Relaxed structures from a DFT study of Ir on Al's site in MgAl2O4 (Fd-3m)

They can include metastable forms and reference structures, such as a clean host or a free molecule. Learned potentials proposed many of the starting structures, and made any amorphous part.

A periodic cell (Al23IrMg12O48), relaxed in r2SCAN with forces of up to 0.21 eV/Å left:
84
Lattice="-8.0847 -4.0424 4.0424 -4.0424 4.0424 8.0847 -4.0424 8.0847 -4.0424" pbc="T T T"
Al -4.008 6.109 -1.974
O -5.934 6.173 -1.914
O -9.965 3.953 -0.12
O -4.157 6.193 -0.077
O -5.969 7.971 -0.105
Al -2.021 2.022 0
Al -8.058 4.042 -0.024
Al -6.061 6.064 0
O -3.931 1.911 0.108
O -6.153 4.157 0.104
O -7.966 5.935 0.077
Mg -7.068 1.014 1.013
Mg -11.141 5.02 0.985
Mg -7.071 9.103 1.013
O -3.933 0.107 1.911
O -2.134 1.91 1.911
O -10.176 1.954 1.949
O -7.963 4.132 1.882
O -6.188 5.955 1.914
Al -2.024 0.001 2.024
Al -4.04 2.021 2.021
Al -6.057 4.042 2.017
Al -8.115 6.019 1.974
O -8.255 7.909 1.986
O -8.171 -0.107 2.148
Al -10.061 0.036 2.063
O -5.946 2.133 2.131
O -4.148 3.935 2.132
O -10.032 6.131 2.092
O -12.246 3.953 2.16
Mg -5.054 -1.013 3.028
Mg -5.055 7.067 3.03
Mg -9.067 3.064 3.057
O -8.201 -1.92 3.925
O -4.15 2.132 3.933
O -5.951 3.933 3.934
O -8.256 6.026 3.869
O -10.138 7.909 3.87
O -9.977 -0.107 3.953
Al -8.083 0 4.042
Al -6.06 2.02 4.042
Al -4.04 4.043 4.042
Al -10.151 6.019 4.011
Ir -8.082 8.086 4.037
O -6.189 0.107 4.132
Al -12.149 4.042 4.067
O -7.965 1.92 4.16
O -10.243 4.132 4.162
O -12.048 5.935 4.159
O -6.028 8.261 4.216
O -7.909 10.142 4.216
Mg -11.111 1.013 5.057
Mg -7.066 5.052 5.059
Mg -11.111 9.103 5.054
O -7.993 0.107 5.936
O -10.21 5.955 5.936
Al -6.102 -0.037 6.022
O -6.168 1.891 5.958
O -12.021 4.157 5.972
O -3.932 4.152 5.953
Al -8.083 2.02 6.065
Al -10.108 4.042 6.067
Al -12.125 6.064 6.063
O -7.909 8.261 6.096
O -9.994 2.133 6.179
O -8.191 3.933 6.174
O -14.039 6.172 6.19
O -5.956 6.193 6.17
O -12.23 7.971 6.155
Mg -9.097 -1.013 7.071
Mg -5.057 3.031 7.068
Mg -9.094 7.067 7.07
O -8.192 2.132 7.975
O -9.993 3.935 7.976
O -12.202 6.193 7.967
Al -10.104 2.021 8.085
Al -8.083 4.043 8.086
Al -14.099 6.109 8.116
O -10.214 0.107 8.193
O -12.017 1.911 8.194
O -6.172 4.152 8.192
O -10.214 1.91 9.991
Al -10.101 0.001 10.102
Al -12.125 2.022 10.104

A periodic cell (Al23IrMg12O48, charge +2, atomic moments summing to 1.9 μB), relaxed in r2SCAN with forces of up to 0.18 eV/Å left:
84
Lattice="-8.0847 -4.0424 4.0424 -4.0424 4.0424 8.0847 -4.0424 8.0847 -4.0424" pbc="T T T"
Al -4.024 6.133 -1.939
O -5.917 6.167 -1.923
O -9.988 3.945 -0.102
O -4.146 6.178 -0.079
O -5.952 7.964 -0.112
Al -2.019 2.021 0.01
Al -8.066 4.042 -0.018
Al -6.061 6.064 -0.001
O -3.922 1.91 0.11
O -6.171 4.164 0.112
O -7.976 5.949 0.08
Mg -7.047 1.005 1.016
Mg -11.128 5.068 0.997
Mg -7.038 9.134 0.962
O -3.924 0.106 1.906
O -10.217 1.897 1.908
O -2.132 1.909 1.912
O -7.982 4.139 1.904
Al -8.099 5.995 1.94
O -6.206 5.96 1.922
Al -2.026 0.011 2.017
Al -4.04 2.021 2.021
Al -6.054 4.031 2.026
O -8.182 -0.099 2.131
Al -10.037 0.003 2.094
O -5.948 2.133 2.13
O -12.226 3.946 2.138
O -4.156 3.937 2.136
O -9.991 6.188 2.134
O -8.208 7.949 2.058
Mg -5.055 -1.005 3.005
Mg -9.079 3.017 3.045
Mg -5.004 7.035 2.994
O -8.199 -1.903 3.926
O -9.992 -0.099 3.948
O -4.158 2.132 3.932
O -5.957 3.93 3.934
O -8.206 6.133 3.911
O -10.049 7.957 3.918
Al -8.083 0 4.042
Al -6.061 2.022 4.032
Al -4.04 4.043 4.041
Al -10.181 5.993 4.024
Ir -8.082 8.084 4.042
O -6.173 0.099 4.136
Al -12.142 4.043 4.059
O -10.22 4.139 4.143
O -12.041 5.953 4.148
O -7.966 1.903 4.159
O -6.117 8.213 4.166
O -7.959 10.036 4.173
Mg -11.109 1.005 5.08
Mg -7.037 5.019 5.089
Mg -11.162 9.134 5.09
O -10.201 5.963 5.916
Al -6.129 -0.003 5.99
O -7.984 0.099 5.953
O -6.164 1.882 5.962
O -12.012 4.165 5.955
O -3.932 4.155 5.958
O -7.957 8.222 6.027
Al -8.093 2.022 6.064
Al -10.099 4.032 6.071
Al -12.124 6.063 6.063
O -9.995 2.134 6.177
O -8.191 3.93 6.169
O -14.048 6.165 6.21
O -5.959 6.203 6.165
O -12.238 7.962 6.172
Mg -5.086 3.066 7.038
Mg -9.119 -1.004 7.068
Mg -9.128 7.036 7.123
O -8.191 2.131 7.967
O -9.99 3.937 7.968
O -12.209 6.175 7.978
Al -10.104 2.021 8.085
Al -8.084 4.042 8.086
Al -14.069 6.134 8.103
O -10.218 0.106 8.201
O -12.016 1.912 8.202
O -6.166 4.155 8.193
O -10.213 1.909 9.992
Al -10.109 0.011 10.098
Al -12.115 2.021 10.105

A periodic cell (Al23IrMg12O48, charge +4), relaxed in r2SCAN with forces of up to 0.17 eV/Å left:
84
Lattice="-8.0847 -4.0424 4.0424 -4.0424 4.0424 8.0847 -4.0424 8.0847 -4.0424" pbc="T T T"
O -5.913 6.172 -1.918
Al -4.04 6.161 -1.929
O -9.984 3.961 -0.089
O -4.142 6.177 -0.082
O -5.947 7.965 -0.11
Al -2.02 2.029 0.025
Al -8.06 4.048 -0.014
Al -6.059 6.069 0.005
O -3.917 1.915 0.114
O -6.17 4.172 0.121
O -7.976 5.961 0.092
Mg -7.039 1.007 1.013
Mg -11.12 5.09 1.007
Mg -7.018 9.154 0.952
O -3.915 0.114 1.907
O -10.243 1.869 1.885
O -2.128 1.919 1.922
O -7.985 4.134 1.91
Al -8.076 5.976 1.939
O -6.203 5.964 1.928
Al -2.019 0.027 2.022
Al -4.037 2.026 2.027
Al -6.055 4.025 2.031
O -8.177 -0.094 2.132
Al -10.014 -0.005 2.112
O -5.947 2.133 2.131
O -4.159 3.939 2.146
O -12.216 3.961 2.143
O -8.177 7.972 2.117
O -9.958 6.227 2.17
Mg -5.046 -0.997 3.006
Mg -9.08 3.004 3.048
Mg -4.984 7.026 2.987
O -8.197 -1.886 3.93
O -4.156 2.137 3.939
O -5.954 3.923 3.939
O -8.203 6.138 3.926
O -9.996 -0.094 3.95
Al -8.079 0.005 4.048
Al -6.054 2.024 4.028
Al -4.036 4.048 4.047
O -10.014 7.969 3.951
Ir -8.079 8.089 4.048
O -6.163 0.104 4.146
Al -12.142 4.048 4.067
O -10.218 4.134 4.142
Al -10.188 5.976 4.051
O -6.144 8.21 4.146
O -7.961 1.896 4.167
O -12.035 5.961 4.152
O -7.956 10.042 4.17
Mg -11.114 1.007 5.089
Mg -7.028 5.009 5.099
Mg -11.175 9.153 5.109
O -10.2 5.964 5.924
Al -6.145 0.015 5.982
O -7.982 0.104 5.965
O -6.154 1.878 5.973
O -12.007 4.172 5.957
O -3.929 4.171 5.965
O -7.982 8.208 5.981
Al -8.1 2.024 6.074
Al -10.097 4.025 6.072
Al -12.122 6.068 6.069
O -9.996 2.132 6.181
O -8.189 3.923 6.173
O -14.045 6.173 6.215
O -5.962 6.217 6.165
O -12.238 7.965 6.181
Mg -5.088 3.085 7.039
Mg -9.122 -0.997 7.082
Mg -9.141 7.025 7.143
O -8.188 2.137 7.971
O -9.982 3.938 7.969
O -12.209 6.177 7.985
Al -10.101 2.026 8.09
Al -8.081 4.047 8.091
Al -14.056 6.161 8.088
O -10.22 0.114 8.212
O -12.013 1.915 8.21
O -6.163 4.171 8.199
O -10.206 1.919 9.999
Al -10.105 0.027 10.108
Al -12.102 2.029 10.108

A periodic cell (Al23IrMg12O48, charge +4, atomic moments summing to 1.9 μB), relaxed in r2SCAN with forces of up to 0.32 eV/Å left:
84
Lattice="-8.0847 -4.0424 4.0424 -4.0424 4.0424 8.0847 -4.0424 8.0847 -4.0424" pbc="T T T"
Al -6.053 8.099 -2.014
O -5.908 6.166 -1.926
Al -4.033 6.15 -1.933
O -9.991 3.951 -0.092
O -4.145 6.17 -0.087
O -5.948 7.961 -0.113
Al -2.02 2.027 0.015
Al -8.065 4.042 -0.018
Al -6.061 6.064 0
O -3.926 1.908 0.105
O -6.176 4.167 0.113
O -7.978 5.957 0.086
Mg -7.048 1.003 1.006
Mg -11.115 5.083 1.01
Mg -7.013 9.146 0.953
O -3.914 0.114 1.903
O -10.244 1.874 1.881
O -2.13 1.914 1.918
O -7.991 4.133 1.908
Al -8.09 5.976 1.931
O -6.215 5.961 1.925
Al -4.041 2.021 2.021
Al -6.07 4.028 2.014
O -8.184 -0.103 2.126
Al -10.028 0.001 2.096
O -5.951 2.128 2.124
O -4.167 3.928 2.139
O -12.217 3.951 2.134
O -8.182 7.985 2.108
O -9.963 6.212 2.162
Mg -5.047 -1.003 3.007
Mg -9.092 3.002 3.032
Mg -4.992 7.024 2.973
O -8.195 -1.895 3.93
O -9.999 -0.103 3.941
O -4.154 2.134 3.937
O -5.956 3.915 3.929
O -8.19 6.151 3.936
O -10.016 7.985 3.943
Al -8.083 0 4.042
Al -6.06 2.016 4.026
Al -4.039 4.042 4.041
Al -10.195 5.976 4.034
Ir -8.079 8.089 4.043
O -6.166 0.104 4.143
Al -12.143 4.042 4.06
O -10.217 4.133 4.134
O -12.04 5.958 4.146
O -6.147 8.183 4.141
O -7.977 10.021 4.149
O -7.97 1.895 4.155
Mg -11.118 1.003 5.077
Mg -7.031 5.004 5.094
Mg -11.172 9.146 5.112
O -12.012 4.166 5.949
O -10.2 5.961 5.91
Al -6.137 -0.001 5.988
O -7.981 0.104 5.958
O -6.158 1.876 5.967
O -3.927 4.17 5.958
O -7.984 8.184 5.978
Al -8.098 2.016 6.065
Al -10.111 4.028 6.055
Al -12.125 6.063 6.063
Al -14.139 8.099 6.072
O -10.001 2.129 6.173
O -8.196 3.915 6.169
O -14.05 6.166 6.217
O -5.965 6.209 6.16
O -12.238 7.96 6.177
Mg -5.092 3.081 7.033
Mg -9.118 -1.003 7.077
Mg -9.153 7.023 7.133
O -8.187 2.134 7.97
O -9.986 3.928 7.958
O -12.212 6.17 7.98
Al -10.104 2.021 8.084
Al -8.084 4.042 8.086
Al -14.058 6.15 8.092
O -10.222 0.114 8.211
O -12.02 1.908 8.199
O -6.167 4.171 8.198
O -10.207 1.914 9.995
Al -12.109 2.026 10.104

A periodic cell (Al23IrMg12O48, charge -2), relaxed in r2SCAN with forces of up to 0.31 eV/Å left:
84
Lattice="-8.0847 -4.0424 4.0424 -4.0424 4.0424 8.0847 -4.0424 8.0847 -4.0424" pbc="T T T"
Al -3.985 6.222 -1.985
O -5.94 6.224 -1.931
O -9.81 4.083 -0.212
Al -7.985 4.052 -0.103
O -4.21 6.209 -0.053
Al -2.036 2.027 -0.022
O -6.085 4.162 0.04
O -7.921 5.934 0.047
Al -6.067 6.073 -0.001
O -6.05 7.98 -0.037
O -3.947 1.922 0.086
Mg -11.231 4.807 0.896
Mg -7.093 1.043 0.999
Mg -7.139 9.09 1.117
O -7.89 4.029 1.734
O -3.952 0.115 1.907
O -2.171 1.931 1.902
O -6.193 5.919 1.926
O -10.103 2.041 2.025
Al -4.05 2.023 2.015
Al -6.048 4.028 1.982
Al -8.154 5.923 1.978
O -10.119 6.041 2.009
O -8.307 7.793 1.95
Al -10.163 7.962 1.965
O -8.175 -0.1 2.141
Al -2.048 0.026 2.056
Al -10.071 0.127 2.057
O -5.931 2.118 2.127
O -4.144 3.931 2.125
O -12.339 4.083 2.316
Mg -5.053 -1.039 3.04
Mg -8.998 3.271 3.131
Mg -5.159 7.094 3.084
O -8.415 5.397 3.713
O -10.177 7.793 3.822
O -8.221 -1.931 3.906
O -4.151 2.122 3.943
O -5.941 3.916 3.929
O -9.987 -0.099 3.952
Al -8.096 0 4.032
Al -6.064 2.014 4.048
Al -4.05 4.042 4.04
Al -10.149 5.922 3.971
Ir -8.105 8.127 4.02
O -6.206 0.1 4.112
Al -12.234 4.05 4.141
O -7.967 1.934 4.162
O -10.397 4.028 4.239
O -12.079 5.933 4.207
O -6.017 8.391 4.239
O -7.739 10.851 4.39
Mg -11.129 1.042 5.035
Mg -7.102 5.065 5.025
Mg -11.014 9.09 4.99
O -8.016 0.1 5.922
O -3.945 4.165 5.93
O -10.201 5.919 5.932
O -6.166 1.866 5.961
O -12.087 4.162 6.039
Al -8.079 2.013 6.065
Al -10.145 4.029 6.081
Al -12.128 6.073 6.061
O -5.984 6.223 6.144
O -12.166 7.979 6.079
O -7.888 8.39 6.105
O -10.001 2.118 6.196
O -8.198 3.916 6.187
O -14.057 6.226 6.189
Mg -9.042 7.094 6.968
Mg -9.089 -1.041 7.074
Mg -5.022 2.98 7.107
O -12.18 6.211 7.918
O -8.186 2.122 7.977
O -10.003 3.931 7.985
Al -10.114 2.024 8.078
Al -8.088 4.042 8.078
Al -14.114 6.223 8.145
O -10.221 0.115 8.174
O -12.042 1.922 8.18
O -6.199 4.166 8.183
O -10.225 1.933 9.958
Al -10.072 0.028 10.079
Al -12.149 2.027 10.09

A periodic cell (Al23IrMg12O48, charge -1, atomic moments summing to 1 μB), relaxed in r2SCAN with forces of up to 0.26 eV/Å left:
84
Lattice="-8.0847 -4.0424 4.0424 -4.0424 4.0424 8.0847 -4.0424 8.0847 -4.0424" pbc="T T T"
Al -4.003 6.164 -1.985
O -5.946 6.198 -1.923
O -9.904 4.015 -0.157
Al -8.033 4.048 -0.061
O -4.185 6.205 -0.068
O -6.009 7.978 -0.081
Al -2.034 2.034 -0.013
Al -6.069 6.069 -0.004
O -3.943 1.92 0.098
O -6.13 4.159 0.075
O -7.952 5.933 0.06
Mg -11.18 4.951 0.947
Mg -7.083 1.029 1.003
Mg -7.105 9.098 1.055
O -7.94 4.082 1.814
O -3.945 0.116 1.906
O -2.153 1.922 1.904
O -6.192 5.94 1.914
Al -2.037 0.013 2.036
O -10.145 1.993 1.983
Al -4.049 2.026 2.016
Al -6.06 4.04 1.999
Al -8.137 5.974 1.976
O -10.079 6.098 2.048
O -8.285 7.851 1.951
O -8.174 -0.099 2.144
Al -10.072 0.078 2.056
O -5.945 2.13 2.129
O -4.152 3.936 2.127
O -12.284 4.015 2.223
Mg -5.056 -1.021 3.03
Mg -9.046 3.136 3.082
Mg -5.105 7.082 3.052
O -8.335 5.739 3.792
O -10.177 7.852 3.842
O -8.215 -1.922 3.913
O -4.154 2.131 3.935
O -5.948 3.924 3.929
O -9.983 -0.099 3.954
Al -8.092 0.003 4.036
Al -6.064 2.017 4.045
Al -4.047 4.047 4.036
Al -10.151 5.974 3.99
Ir -8.093 8.091 4.037
O -6.201 0.107 4.117
Al -12.189 4.048 4.094
O -7.969 1.929 4.159
O -10.314 4.082 4.188
O -12.068 5.933 4.175
O -6.008 8.329 4.227
O -7.84 10.459 4.288
Mg -11.125 1.029 5.045
Mg -7.083 5.051 5.044
Mg -11.073 9.097 5.023
O -8.01 0.107 5.926
O -3.94 4.169 5.937
O -10.214 5.94 5.935
Al -6.114 -0.071 6.014
O -6.166 1.884 5.961
O -12.053 4.159 5.997
Al -8.083 2.017 6.064
Al -10.128 4.039 6.068
Al -12.132 6.069 6.058
O -12.21 7.978 6.119
O -7.901 8.329 6.119
O -9.999 2.129 6.183
O -8.198 3.924 6.179
O -14.05 6.198 6.182
O -5.974 6.209 6.153
Mg -9.076 7.082 7.022
Mg -9.098 -1.021 7.071
Mg -5.056 3.039 7.072
O -12.196 6.205 7.942
O -8.193 2.131 7.974
O -10.001 3.935 7.976
Al -10.112 2.026 8.079
Al -8.092 4.047 8.081
Al -14.113 6.164 8.126
O -10.221 0.116 8.182
O -12.03 1.92 8.185
O -6.191 4.169 8.188
O -10.223 1.922 9.975
Al -10.092 0.013 10.091
Al -12.141 2.034 10.094

A periodic cell (Al23IrMg12O48, charge +1, atomic moments summing to 1 μB), relaxed in r2SCAN with forces of up to 0.25 eV/Å left:
84
Lattice="-8.0847 -4.0424 4.0424 -4.0424 4.0424 8.0847 -4.0424 8.0847 -4.0424" pbc="T T T"
Al -4.019 6.135 -1.966
O -5.931 6.172 -1.917
O -9.974 3.96 -0.112
O -4.153 6.183 -0.084
O -5.963 7.969 -0.104
Al -2.021 2.025 0.002
Al -8.062 4.042 -0.021
Al -6.061 6.064 0
O -3.926 1.911 0.108
O -6.16 4.158 0.104
O -7.97 5.944 0.083
Mg -7.056 1.013 1.012
Mg -11.134 5.05 0.991
Mg -7.056 9.12 0.991
O -3.927 0.108 1.909
O -10.194 1.921 1.931
O -2.135 1.91 1.909
O -7.971 4.125 1.891
O -6.193 5.954 1.917
Al -2.024 0.007 2.022
Al -4.04 2.022 2.021
Al -6.056 4.035 2.02
Al -8.105 5.992 1.965
O -8.216 7.918 2.047
O -8.178 -0.1 2.135
Al -10.049 0.022 2.076
O -5.946 2.131 2.133
O -4.153 3.935 2.133
O -10.014 6.164 2.111
O -12.236 3.96 2.151
Mg -5.053 -1.013 3.015
Mg -5.031 7.049 3.015
Mg -9.074 3.035 3.051
O -8.201 -1.908 3.923
O -9.989 -0.1 3.946
O -4.154 2.13 3.934
O -5.952 3.927 3.934
O -8.245 6.041 3.879
O -10.078 7.919 3.91
Al -8.082 0 4.042
Al -6.059 2.018 4.04
Al -4.039 4.042 4.041
Al -10.16 5.993 4.02
Ir -8.085 8.09 4.042
O -6.174 0.1 4.138
Al -12.146 4.042 4.063
O -7.964 1.909 4.161
O -10.234 4.125 4.154
O -12.042 5.944 4.155
O -6.088 8.25 4.175
O -7.92 10.131 4.205
Mg -11.112 1.012 5.069
Mg -7.057 5.032 5.068
Mg -11.134 9.12 5.069
O -7.987 0.1 5.949
O -10.208 5.954 5.932
Al -6.116 -0.021 6.009
O -6.159 1.882 5.966
O -12.021 4.158 5.965
O -3.932 4.158 5.953
O -7.949 8.25 6.037
Al -8.084 2.018 6.066
Al -10.105 4.035 6.069
Al -12.125 6.063 6.063
O -9.992 2.132 6.179
O -8.191 3.927 6.173
O -14.042 6.172 6.195
O -5.964 6.204 6.161
O -12.229 7.968 6.162
Mg -9.11 -1.012 7.072
Mg -5.067 3.053 7.059
Mg -9.109 7.049 7.094
O -8.191 2.131 7.971
O -9.992 3.935 7.972
O -12.209 6.183 7.971
Al -10.103 2.021 8.084
Al -8.084 4.042 8.086
Al -14.091 6.135 8.106
O -10.216 0.108 8.197
O -12.017 1.911 8.198
O -6.172 4.159 8.193
O -10.215 1.91 9.99
Al -10.103 0.007 10.1
Al -12.123 2.024 10.104

A periodic cell (Al23IrMg12O48, charge +3, atomic moments summing to 0.9 μB), relaxed in r2SCAN with forces of up to 0.14 eV/Å left:
84
Lattice="-8.0847 -4.0424 4.0424 -4.0424 4.0424 8.0847 -4.0424 8.0847 -4.0424" pbc="T T T"
Al -4.036 6.149 -1.933
O -5.911 6.162 -1.923
O -9.99 3.952 -0.096
O -4.143 6.171 -0.085
O -5.948 7.96 -0.117
Al -2.02 2.021 0.017
Al -8.065 4.042 -0.018
Al -6.061 6.064 -0.001
O -3.919 1.911 0.11
O -6.176 4.168 0.116
O -7.979 5.956 0.086
Mg -7.023 9.148 0.944
Mg -7.04 1.001 1.013
Mg -11.125 5.085 0.999
O -3.92 0.104 1.905
O -10.243 1.878 1.881
O -2.131 1.912 1.914
O -7.988 4.134 1.906
Al -8.087 5.978 1.933
O -6.211 5.964 1.922
Al -2.026 0.019 2.011
Al -4.04 2.021 2.021
Al -6.054 4.023 2.031
O -8.183 -0.094 2.126
Al -10.023 -0.002 2.109
O -5.949 2.13 2.127
O -4.16 3.938 2.137
O -12.219 3.951 2.135
O -8.19 7.977 2.096
O -9.965 6.207 2.161
Mg -5.054 -1.001 2.998
Mg -9.082 3 3.043
Mg -4.984 7.02 2.98
O -8.201 -1.895 3.923
O -9.997 -0.095 3.946
O -4.161 2.131 3.932
O -5.958 3.926 3.935
O -8.194 6.139 3.932
O -10.017 7.981 3.942
Al -8.082 0 4.042
Al -6.06 2.021 4.025
Al -4.039 4.043 4.041
Al -10.19 5.975 4.037
Ir -8.082 8.084 4.042
O -6.167 0.095 4.137
Al -12.143 4.042 4.06
O -10.218 4.133 4.138
O -12.037 5.957 4.145
O -6.148 8.189 4.142
O -7.965 1.895 4.161
O -7.972 10.03 4.153
Mg -11.111 1.001 5.087
Mg -7.023 5 5.102
Mg -11.182 9.149 5.104
O -10.201 5.966 5.913
Al -6.143 0.003 5.975
O -7.982 0.094 5.958
O -6.16 1.872 5.965
O -12.009 4.168 5.95
O -3.934 4.159 5.959
O -7.976 8.193 5.988
Al -8.099 2.021 6.066
Al -10.094 4.023 6.072
Al -12.125 6.064 6.063
O -9.997 2.13 6.176
O -8.19 3.926 6.168
O -14.049 6.161 6.214
O -5.963 6.213 6.162
O -12.242 7.959 6.177
Mg -5.1 3.084 7.025
Mg -9.126 -1.001 7.071
Mg -9.142 7.021 7.141
O -8.192 2.131 7.964
O -9.987 3.939 7.965
O -12.213 6.17 7.981
Al -10.104 2.021 8.085
Al -8.084 4.042 8.086
Al -14.06 6.152 8.09
O -10.22 0.104 8.204
O -12.015 1.912 8.205
O -6.165 4.159 8.191
O -10.211 1.913 9.993
Al -10.114 0.02 10.097
Al -12.109 2.022 10.103

A periodic cell (Al23IrMg12O48, charge +3, net moment 1 μB), relaxed in HSE06 with forces of up to 0.13 eV/Å left:
84
Lattice="-8.0847 -4.0424 4.0424 -4.0424 4.0424 8.0847 -4.0424 8.0847 -4.0424" pbc="T T T"
Al -4.039 6.15 -1.933
O -5.909 6.163 -1.922
O -9.992 3.949 -0.093
O -4.142 6.168 -0.089
O -5.945 7.96 -0.116
Al -2.021 2.02 0.017
Al -8.066 4.043 -0.017
Al -6.061 6.064 0
O -3.919 1.911 0.111
O -6.178 4.168 0.116
O -7.981 5.959 0.089
Mg -7.018 9.153 0.941
Mg -7.039 0.999 1.014
Mg -11.122 5.09 1.004
O -3.918 0.105 1.904
O -10.25 1.869 1.873
O -2.131 1.91 1.914
O -7.991 4.138 1.909
Al -8.084 5.978 1.933
O -6.214 5.964 1.921
Al -2.026 0.018 2.012
Al -4.04 2.021 2.021
Al -6.054 4.024 2.031
O -8.187 -0.095 2.125
Al -10.023 -0.008 2.109
O -5.949 2.132 2.128
O -12.217 3.947 2.133
O -4.162 3.937 2.138
O -8.178 7.992 2.13
O -9.957 6.216 2.169
Mg -5.055 -0.999 2.997
Mg -9.086 2.995 3.038
Mg -4.98 7.014 2.974
O -8.2 -1.894 3.924
O -9.998 -0.095 3.942
O -4.161 2.131 3.931
O -5.957 3.926 3.934
O -8.183 6.173 3.947
Al -8.083 0 4.042
Al -6.06 2.023 4.025
Al -4.039 4.042 4.041
Al -10.189 5.974 4.041
O -9.987 7.997 3.958
Ir -8.081 8.084 4.042
O -6.167 0.095 4.142
Al -12.141 4.042 4.059
O -10.216 4.136 4.135
O -12.033 5.959 4.144
O -6.179 8.173 4.126
O -7.982 9.996 4.138
O -7.965 1.894 4.16
Mg -11.111 0.999 5.088
Mg -7.02 4.999 5.105
Mg -11.185 9.156 5.11
O -12.008 4.168 5.948
O -10.203 5.965 5.912
Al -6.143 0.008 5.975
O -7.978 0.095 5.96
O -6.161 1.872 5.963
O -3.933 4.159 5.959
O -7.988 8.178 5.954
Al -8.098 2.022 6.066
Al -10.094 4.024 6.072
Al -12.125 6.064 6.063
O -9.996 2.131 6.176
O -8.19 3.926 6.168
O -14.047 6.162 6.215
O -5.962 6.213 6.163
O -12.242 7.959 6.179
Mg -5.103 3.086 7.022
Mg -9.126 -0.999 7.07
Mg -9.147 7.017 7.143
O -8.194 2.132 7.964
O -9.987 3.938 7.963
O -12.217 6.168 7.983
Al -10.104 2.021 8.085
Al -8.084 4.043 8.086
Al -14.061 6.153 8.086
O -10.221 0.105 8.206
O -12.014 1.911 8.205
O -6.166 4.159 8.193
O -10.212 1.911 9.993
Al -10.114 0.019 10.097
Al -12.109 2.02 10.103

A periodic cell (Al23IrMg12O48, charge +2, net moment 2 μB), relaxed in HSE06 with forces of up to 0.15 eV/Å left:
84
Lattice="-8.0847 -4.0424 4.0424 -4.0424 4.0424 8.0847 -4.0424 8.0847 -4.0424" pbc="T T T"
Al -4.031 6.124 -1.942
O -5.92 6.166 -1.918
O -9.989 3.941 -0.101
O -4.146 6.176 -0.083
O -5.951 7.964 -0.112
Al -2.018 2.019 0.011
Al -8.066 4.043 -0.016
Al -6.061 6.064 0
O -3.922 1.91 0.111
O -6.172 4.163 0.112
O -7.977 5.951 0.083
Mg -7.046 1.003 1.017
Mg -11.125 5.068 1.002
Mg -7.042 9.131 0.966
O -3.923 0.106 1.906
O -10.224 1.9 1.898
O -2.132 1.907 1.912
O -7.983 4.147 1.905
Al -8.092 6.004 1.942
O -6.202 5.961 1.917
Al -2.025 0.008 2.016
Al -4.04 2.021 2.021
Al -6.055 4.035 2.027
O -8.186 -0.099 2.131
Al -10.041 0.003 2.094
O -5.949 2.136 2.13
O -12.224 3.939 2.137
O -4.157 3.936 2.136
O -9.984 6.185 2.144
O -8.214 7.957 2.083
Mg -5.056 -1.004 3.005
Mg -9.083 3.017 3.04
Mg -5.006 7.035 2.994
O -8.198 -1.903 3.926
O -9.991 -0.1 3.947
O -4.159 2.132 3.931
O -5.956 3.93 3.934
O -8.195 6.16 3.925
O -10.023 7.97 3.92
Al -8.083 0 4.042
Al -6.062 2.024 4.031
Al -4.04 4.043 4.041
Al -10.183 5.995 4.029
Ir -8.081 8.084 4.042
O -6.175 0.1 4.137
Al -12.142 4.041 4.058
O -10.219 4.143 4.143
O -12.039 5.953 4.147
O -7.968 1.903 4.158
O -6.142 8.2 4.164
O -7.97 10.01 4.159
Mg -11.109 1.004 5.08
Mg -7.034 5.018 5.092
Mg -11.16 9.134 5.091
O -10.204 5.965 5.918
Al -6.125 -0.003 5.99
O -7.98 0.099 5.953
O -6.166 1.883 5.958
O -12.01 4.166 5.953
O -3.932 4.155 5.957
O -7.952 8.213 6.002
Al -8.092 2.022 6.064
Al -10.096 4.034 6.07
Al -12.125 6.063 6.063
O -9.994 2.135 6.177
O -8.191 3.929 6.17
O -14.046 6.163 6.209
O -5.957 6.201 6.169
O -12.24 7.961 6.173
Mg -5.089 3.067 7.035
Mg -9.119 -1.003 7.067
Mg -9.123 7.039 7.118
O -8.193 2.131 7.968
O -9.988 3.937 7.968
O -12.211 6.174 7.979
Al -10.104 2.021 8.085
Al -8.083 4.042 8.086
Al -14.067 6.132 8.098
O -10.219 0.106 8.201
O -12.015 1.912 8.201
O -6.167 4.154 8.193
O -10.214 1.908 9.992
Al -10.111 0.009 10.099
Al -12.116 2.02 10.105
